## CsCuF$_{2}$ (R$\bar{3}$m)
PBE results
volume: 18.2 Å³/atom

## calcite-type AlBO$_{3}$, (0001) biaxial strain, ε = -3%
PBEsol results
volume: 7.6 Å³/atom
measured: unstrained AlBO3 (R-3c): volume 7.91 Å³/atom (diffraction)